Task: estimate the HSE06 fit to orders, Monte Carlo result for MnSiN2 (Pna21) (transition: Néel).
Answer: T_N from exchange constants fitted to HSE06 energies of spin configurations 445 K
Measurements on it find a Néel temperature of 443 K (by magnetic susceptibility, on a polycrystal).